PBEsol predicts that Be3Zn2SeTe4 (R3m) (-2.25% uniaxial strain along [11-20]) (remark: doubtful) has a static dielectric constant ε$_{0}$ of 9.6. SOGGA gives K$_{3}$ZnF$_{6}$ (P$\bar{1}$) (biaxial ε$_{∥}$ = +3%, (001) plane) (remark: doubtful: a missing or small moment may come from starting with too little spin, or none) a DOS near E$_{F}$ (about ±0.2 eV) of 1.010 states/eV per atom. PBEsol gives NbRu$_{3}$Al$_{2}$ (Cmmm) a resistivity ρ at 300 K of 9.4 μΩ·cm. TPSSh gives AlBAs$_{2}$ (P$\bar{4}$m2) a calculated direct band gap of 1.331 eV. SevenNet-l3i5 (machine-learned potential) gives RuCo3 (R-3m) a volume per atom of 11.9 Å³/atom. r2SCAN predicts that In$_{4}$PAsSb$_{2}$ (Pmm2) has a lowest ω$_{opt}$(Γ) (< 0 if imaginary) of 37.01 cm^-1. LDA predicts that BaSbO$_{3}$ (R$\bar{3}$) has a heat of formation of -2.44 eV/atom. r2SCAN predicts that PbGe$_{2}$Te$_{3}$ (Cm) has a volume per atom of 31.1 Å³/atom. OFR2 predicts that YV2Sn2 (I4/mmm) (on the lattice of YV2Ge2) has a DOS near E$_{F}$ (about ±0.2 eV) of 0.429 states/eV per atom. PBEsol+DMFT gives SrNi2Zn2 (Fmmm) a largest local d moment surviving at long times in the paramagnet of 0.057 μB, a largest equal-time local magnetic moment of any d shell of 0.879 μB and a quasiparticle mass renormalization of 1.255. MACE-MPA-0 (machine-learned potential) predicts that HgBiOSe (C2) (remark: doubtful) has a lowest ω$_{opt}$(Γ) (< 0 if imaginary) of 12.33 cm^-1. rVV10 gives Na$_{2}$MoBr$_{6}$ (R$\bar{3}$) a DOS near E$_{F}$ (about ±0.2 eV) of 0.604 states/eV per atom, a DOS spin polarization near E$_{F}$ of 100 % and a largest local spin magnetic moment μ$_{spin}$ of 1.661 μB. optPBE-vdW gives infinite-layer SrCuO$_{2}$ (biaxial ε$_{∥}$ = +1.6%, (001) plane) a lowest ω$_{opt}$(Γ) (< 0 if imaginary) of 135.8 cm^-1. GFN1-xTB (tight binding) predicts that Si (P2$_{1}$/m) (2 GPa) has a volume per atom of 22.1 Å³/atom. Experimentally, Si (Fd-3m) at ambient pressure has a volume of 20.02 Å³/atom (300 K, diffraction). PET-MAD-S 1.6 (machine-learned potential) predicts that MgCdO$_{2}$ (R3m) has a G$_{VRH}$ of 29.94 GPa, a Hill-averaged Young's modulus of 82.38 GPa, an energy relative to the R$\bar{3}$m phase of 108.4 meV per atom, a Poisson's ratio from the Hill-averaged bulk and shear moduli of 0.376, a longitudinal wave velocity of the polycrystalline aggregate of 5.472 km s⁻¹ and a v$_{t}$ (polycrystal) of 2.440 km s⁻¹. PBEsol gives HfTiMoCu (P4mm) a volume per atom of 15.9 Å³/atom.